tetragonal LiCdH2 in #123 was studied in MACE-MPA-0 (machine-learned potential), where its formation energy from the elements equals 0.1 eV/atom. Within PW91, B4 zinc(II) oxide is found to have a lowest optical phonon frequency at Γ (imaginary shown as negative) of 106.5 cm^-1. Within GLLB-SC, orthorhombic barium hydride is found to have an electron effective mass of 0.62 mₑ. Mg2Ni2OF6 in Fd-3m was studied in PBE+U, where its net spin moment equals 0.0 μB per atom. Y6ScGaN8 in P2/m (+2.4% biaxial strain in the (001) plane) was studied in PET-OMAD-S (machine-learned potential), where its E(ε) − E(0) equals 16.80 meV atom⁻¹ and its mean in-plane stress σ∥ (positive = tensile) equals 8.108 GPa. Within DFT-r2SCAN, orthorhombic RbYOS in #25 is found to have an average volume per atom of 28 Å3/atom. rhombohedral InGaO3 in #148 was studied in DFT-PBEsol (remark: without LO-TO splitting), where its maximum zone-center phonon frequency (no LO-TO splitting) equals 634 cm^-1. Within DFT-PBEsol, GeSi2 in P3m1 (-2% uniaxial strain along [0001]) is found to have an a of 3.917 Å, a unit cell dimension c of 9.357 Å, a mass density of 3.440 g/cm^3, a mean NN distance of 2.360 Å, a shortest Ge nearest-neighbour distance of 2.376 Å and a first-shell Ge bond distance (max.) of 2.391 Å. Within PET-OMat-S (machine-learned potential), tetragonal Ir2Pd in #139 ((001)-plane biaxial strain: +1.6%, cell clamped out of plane) is found to have an E(ε) − E(0) of 13.70 meV atom⁻¹ and a mean in-plane stress σ∥ (positive = tensile) of 8.861 GPa. Within DFT-PBE, V2Fe21B6 in Fm-3m is found to have a net spin moment of 1.3 μB per atom. HfZrTiN3 in C2/m was studied in DFT-PBEsol, where its mass density equals 9.135 g/cm^3, its mean NN distance equals 2.180 Å, its a equals 5.438 Å, its b lattice parameter equals 9.424 Å, its unit cell dimension c equals 5.419 Å and its β (conventional cell) equals 109.7 degrees. Within DFT (LDA), monoclinic SnSiGe2 in #6 ([001] axis strained uniaxially by -2%) is found to have a calculated band gap of 0.0 eV. Within DFT-PBEsol, CdZn3O4 in Cm is found to have an average volume per atom of 13 Å3/atom. Within DFT (LDA), hexagonal TiMo2VS8 in #187 is found to have a DOS near EF (about ±0.4 eV) of 0.331 states/eV per atom, a near-EF spin polarization of -2.42 % and a largest single-site spin moment (m_max) of 0.277 Bohr magnetons. monoclinic Nb2TaRe in #10 was studied in revPBE (remark: doubtful: it includes the strain energy of another functional's geometry), where its formation energy from the elements equals -0.1 eV/atom. As measured, NaCl (Fm-3m) has a highest zone-centre phonon of 164 cm⁻¹ (film, far-infrared transmission). Within r2SCAN+D3(BJ), rock-salt NaCl in #225 (remark: without LO-TO splitting) is found to have a maximum zone-center phonon frequency (no LO-TO splitting) of 190 cm^-1. Experimentally, PtSn (P63/mmc) has a volume of 19.91 Å³/atom (diffraction). niggliite (PtSn) was studied in RPBE, where its average volume per atom equals 21 Å3/atom. orthorhombic SnSi4Ge5 in #44 ((001) plane strained biaxially by -2%) was studied in DFT-PBEsol, where its average volume per atom equals 22 Å3/atom. trigonal InScN2 in #156 (keeping the YScN2 lattice) was studied in DFT-PBEsol, where its electron effective mass equals 0.49 mₑ. Within rev-vdW-DF2, Co2SSe in P3m1 is found to have a formation energy from the elements of -0.2 eV/atom. tetragonal Ba2TiRuO6 in #123 was studied in MACE-MPA-0 (machine-learned potential), where its average volume per atom equals 13 Å3/atom. Within DFT-r2SCAN, Cs2RbAsBr6 in Fm-3m is found to have an a of 11.71 Å, a mass density of 3.742 g/cm^3, a mean NN distance of 3.003 Å, a shortest Br nearest-neighbour distance of 2.645 Å and a first-shell Br bond distance (max.) of 2.645 Å. antifluorite lithium telluride was studied in PW91, where its calculated band gap equals 2.5 eV. HfZr3O8 in I-42m (at 6 GPa) was studied in DFT-r2SCAN, where its average volume per atom equals 11 Å3/atom. Within WC, tetragonal Cu2PdH2 in #139 (keeping the Li2PdH2 lattice) is found to have a DOS near EF (about ±0.2 eV) of 0.237 states/eV per atom. Within DFT-r2SCAN, orthorhombic PdAg7 in #25 (remark: doubtful: it includes the strain energy of another functional's geometry) is found to have a formation energy from the elements of 0.0 eV/atom. Within PBEsol+D3(BJ), hexagonal SrSn2 in #191 (remark: without LO-TO splitting) is found to have a maximum zone-center phonon frequency (no LO-TO splitting) of 159 cm^-1. orthorhombic HfV3O8 in #71 was studied in BLYP, where its net spin moment equals 0.3 μB per atom. Within PBE0@PBE, trigonal Al3P2As in #156 is found to have a calculated band gap of 2.9 eV. Within MACE-MPA-0 (machine-learned potential), a freestanding sheet of HfZrSn2Se8 (uniaxial strain of +2.4% in the sheet plane, transverse to the shortest primitive vector, no Poisson relaxation) (remark: without LO-TO splitting) is found to have a maximum zone-center phonon frequency (no LO-TO splitting) of 196 cm^-1. orthorhombic MgZn7O8 in #38 was studied in DFT-PBEsol, where its a equals 3.224 Å, its b lattice parameter equals 12.87 Å, its unit cell dimension c equals 9.081 Å, its mass density equals 5.375 g/cm^3 and its mean NN distance equals 1.967 Å. Cu2ZrP2 in P-3m1 (-2.4% uniaxial strain along [0001]) was studied in DFT (LDA), where its calculated band gap equals 0.0 eV.